First-principles data

At the TPSS level, Mo5Ni [P-6m2] shows an average DOS within approximately ±0.2 eV of the Fermi level of 1.132 states/eV per atom. According to LDA, rhombohedral indium gallium nitride (InGa4N5) [R3m, no. 160] has an a of 3.217 angstrom, a length of lattice vector c of 39.70 angstrom, a crystallographic density D_x of 6.493 g cm⁻³ and a mean nearest-neighbour distance of 1.939 angstrom. According to PBE, Ta2NbVGe2 [P3m1] has a crystallographic density D_x of 10.29 g cm⁻³, a mean nearest-neighbour distance of 2.635 angstrom, an a of 3.251 angstrom, a length of lattice vector c of 22.96 angstrom and a Ge-site bond length averaged over the 6 nearest neighbours of 2.652 angstrom. According to PBE+D3(BJ), a two-dimensional crystal of As1 S1 Sb1 Te2 (biaxial strain ε_∥ = +1.5%) has a ΔE vs. the undeformed cell of 4.116 meV/atom and an average in-plane stress σ_2D (+ tensile, − compressive) of 1.338 N/m. According to LDA, trigonal Ga1 In1 S1 Se1 [P3m1, no. 156] (-3% biaxial strain parallel to (0001)) has an orientationally averaged effective hole mass (harmonic average) of 0.372 mₑ. When CoF2 (P42/mnm) is measured, the ordered moment is 2.57 μB (for Co, at a low temperature). At the HSE06 level, tetragonal cobalt fluoride (CoF2) [P4_2/mnm, no. 136] shows a calculated E_g^dir of 5.115 eV and a largest on-site spin moment of 2.781 Bohr magnetons. At the MS2 level, tetragonal F2 Hf1 Te1 [P4/mmm, no. 123] (remark: doubtful) shows a lowest zone-center optical phonon frequency (negative if imaginary) of -96.70 cm-1. According to SevenNet-l3i5 (machine-learned potential), trigonal C1 Ge1 Sn2 [P3m1, no. 156] has a formation energy of 0.61 eV per atom. According to rSCAN, cubic S [Pm-3m, no. 221] has an average DOS within approximately ±0.2 eV of the Fermi level of 0.438 states/eV per atom. At the PBE level, orthorhombic tungsten ruthenium oxide (WRu3O8) [Cmmm, no. 65] shows a volume of 10.9 Å3/atom. According to r2SCAN, a two-dimensional crystal of Sc2 Se1 Te2 (uniaxial strain of +3% in the sheet plane, transverse to the shortest primitive vector, no Poisson relaxation) has a CBM depth below vacuum of 4.66 eV. According to r2SCANh, monoclinic Hf1 O7 Sc2 Si1 [Cm, no. 8] has a calculated band-gap energy of 6.00 eV. According to HSE06@PBE, rhombohedral Ge1 O8 Si2 Sn1 [R3m, no. 160] has a calculated band-gap energy of 4.94 eV. According to r2SCAN, GeSnS4 [I-4] has a volume of 26.5 Å3/atom. According to PBEsol, CsCl-type CoSi [Pm-3m] has an average DOS within approximately ±0.2 eV of the Fermi level of 0.877 states/eV per atom, a mean Fermi speed of 2.536 10⁵ m/s, a spin polarisation near the Fermi level of -54.13 %, a largest on-site spin moment of 0.521 Bohr magnetons and a relative energy vs. the P213 polymorph of 208.5 meV/atom. According to PBE, rhombohedral Cl1 O3 Rb1 [R3m, no. 160] (-0.8% [1-100] uniaxial strain) (remark: without LO-TO splitting) has a highest Γ-point phonon frequency of 879 cm-1. According to PBE, tetragonal intermetallic Sr2CdAlBi4 [I-4m2, no. 119] (-4.5% biaxial strain parallel to (001)) has a strain component in the direction normal to (001) of 7.109 %. At the LDA level, hexagonal iron silicide (Fe2Si) [P6_3/mmc, no. 194] shows a magnetic moment of 0.72 Bohr magnetons per atom. According to WC, orthorhombic titanium tungsten germanide (TiWGe2) [Pmm2, no. 25] has a calculated band-gap energy of 0.00 eV. At the PET-OMat-S (machine-learned potential) level, rhombohedral Pb2 Se1 Te1 [R-3m, no. 166] (-0.5% biaxial strain parallel to (0001)) shows a lowest zone-center optical phonon frequency (negative if imaginary) of 19.83 cm-1. According to PBE, cubic hafnium zirconium hydride (HfZrH4) [Fd-3m, no. 227] (remark: doubtful: it includes the strain energy of another functional's geometry) has a relative energy E_rel (reference: R-3m ordering) of 3.234 meV/atom. At the AM05 level, trigonal Al2 N1 P1 [P3m1, no. 156] shows a B_0 of 116 GPa. At the rigid-ion Morse (force field) level, rutile GeO2 [P4_2/mnm, no. 136] (-0.8% biaxial strain parallel to (001)) shows a ΔE vs. the undeformed cell of 1.952 meV/atom and a mean biaxial stress (tension positive) of -4.214 GPa. According to PBE+U, monoclinic rubidium chromium oxide (Rb2Cr6O13) [C2/m, no. 12] has a volume of 12.9 Å3/atom.